Q: What does r2SCAN give for tetragonal Sc2AlN3 (space group I4/mmm)?
A: The atomic volume is 10 Å3/atom.

Q: What does PBE give for a (100)-oriented surface of alpha-CdSO4 (space group Pmn21) (thickness t = 13.0 Å) (remark: doubtful: it includes the strain energy of another functional's geometry)?
A: The surface energy per unit area is 0.4 J/m².

Task: estimate the LDA result for S_C in trigonal Hf2TiCN2 (space group P3m1) (1 out of 4).
Answer: D(E) averaged from about 0.4 eV below to about 0.4 eV above EF 0.311 states/eV per atom

Q: What does PBE+D4 give for a neutral P vacancy in Ga2Al2N3P (space group P3m1) (32-atom cell, from the pure elements) (remark: doubtful: it includes the strain energy of another functional's geometry)?
A: The E_form is 0.2 eV.

Q: What does PBEsol give for Ga_Zn (site 3 of 4) in rhombohedral ZnS (space group R3m) (1 out of 16) (remark: doubtful: the moment doesn't fit the electron count, so bands are partly filled on this k-mesh)?
A: The total magnetization of the cell is 0.632 μ_B and the max. atomic spin moment ms is 0.179 μ_B.

Task: estimate the PBEsol result for a (110)-oriented surface of full-Heusler Co2ZrGa (thickness t = 4.2 Å).
Answer: work function 3.9 eV

Task: estimate the PBEsol result for the (001) surface of Fe2SbAsS2 (space group P-1) (10.8 Å film) (remark: doubtful).
Answer: work function 4.8 eV

In the lab, Ga2AlN3 (alloy, P63mc) shows a band gap of 4.09 eV (film, photoluminescence peak).
Task: estimate the HSE06 result for C_N (next to 3 Al and 1 Ga) in trigonal Ga2AlN3 (space group P3m1) (1 out of 12).
Answer: calculated width of the largest electronic gap close to EF 2.417 eV, calculated energy gap between occupied and unoccupied states 0.000 eV, total magnetization of the cell 1 μ_B and max. atomic spin moment ms 0.326 μ_B

Q: What does PBEsol give for Zr6CoInSb (space group P-62m)?
A: The calculated density is 7.536 g/cm3, the average nearest-neighbor distance is 2.789 Å, the a is 7.897 Å, the lattice parameter c is 6.877 Å and the In–neighbour distance averaged over the 9 closest atoms is 3.004 Å.

Task: estimate the r2SCAN result for vanadium incorporated on the Ta sublattice (6-fold site) in hexagonal Ta2NbN3 (space group P-62c) (8.33% V doping).
Answer: a 5.203 Å, lattice parameter c 5.800 Å, ⟨d⟩ from the doped site to its 6 NNs 2.141 Å and relative variation of the volume per atom -0.919 %

Q: What does PBEsol give for SrZrN2 (space group R-3m)?
A: The calculated energy gap between occupied and unoccupied states is 0.172 eV.

Task: estimate the LDA result for a (100)-oriented surface of D023 HfAl3 (thickness t = 5.9 Å).
Answer: D(E) averaged from about 0.2 eV below to about 0.2 eV above EF 0.642 states/eV per atom

Q: What does PBEsol give for Ni_Si⁰ (next to 2 Co, 2 Ni, 4 Si and 2 Ti) in orthorhombic Ti2CoNi3Si6 (space group Amm2) (24 atoms per supercell)?
A: The D(E) averaged from about 0.4 eV below to about 0.4 eV above EF is 0.485 states/eV per atom.

Task: estimate the revTPSS result for orthorhombic LiAgAu2 (space group F222).
Answer: D(E) averaged from about 0.4 eV below to about 0.4 eV above EF 0.247 states/eV per atom

Q: What does PBEsol give for Ga substituting for Ge in Ti2GeSi3 (space group C2) (1 in 6)?
A: The a is 4.820 Å, the b lattice parameter is 8.261 Å, the lattice parameter c is 4.918 Å, the ⟨d⟩ from the doped site to its 10 NNs is 2.682 Å and the relative variation of the volume per atom is 0.127 %.

Q: What does GFN1-xTB (tight binding) give for Al_Si (next to 4 C) in tetragonal Si2CGe (space group P-4m2) (25% Al doping)?
A: The D(E) averaged from about 0.4 eV below to about 0.4 eV above EF is 0.222 states/eV per atom.

Q: What does PBE+D3(BJ) give for V_Si⁰ (site 2 of 5) in monoclinic ordered Ge0.5Si2.5N4 (space group Pm) (28 atoms per supercell)?
A: The total magnetization of the cell is 4 μ_B and the max. atomic spin moment ms is 0.799 μ_B.

Task: estimate the SevenNet-0 (machine-learned potential) result for CsKZnS2O6 (space group R3m).
Answer: atomic volume 16 Å3/atom

Q: What does MACE-MPA-0 (machine-learned potential) give for a (11-20)-oriented surface of rhombohedral ordered Cd0.4Zn0.6S (space group R3m) (thickness t = 7.8 Å)?
A: The surface energy per unit area is 0.3 J/m².

Task: estimate the PBEsol result for NaTiO2 (space group R3m).
Answer: D(E) averaged from about 0.4 eV below to about 0.4 eV above EF 0.459 states/eV per atom

Q: What does r2SCAN give for the (110) surface of β1-Cu3Al (space group Fm-3m) (8.3 Å film)?
A: The D(E) averaged from about 0.2 eV below to about 0.2 eV above EF is 0.334 states/eV per atom.

Task: estimate the rVV10 result for orthorhombic AlBN2 (space group Amm2).
Answer: atomic volume 11 Å3/atom

Task: estimate the PBE result for orthorhombic ordered Sn0.25Si0.75 (space group Fmm2).
Answer: ΔHf 0.2 eV per atom

Q: What does PBE give for a (11-20)-oriented surface of anti-CdCl2-type Cs2O (space group R-3m) (thickness t = 10.3 Å) (remark: doubtful: it includes the strain energy of another functional's geometry)?
A: The surface energy per unit area is 0.2 J/m².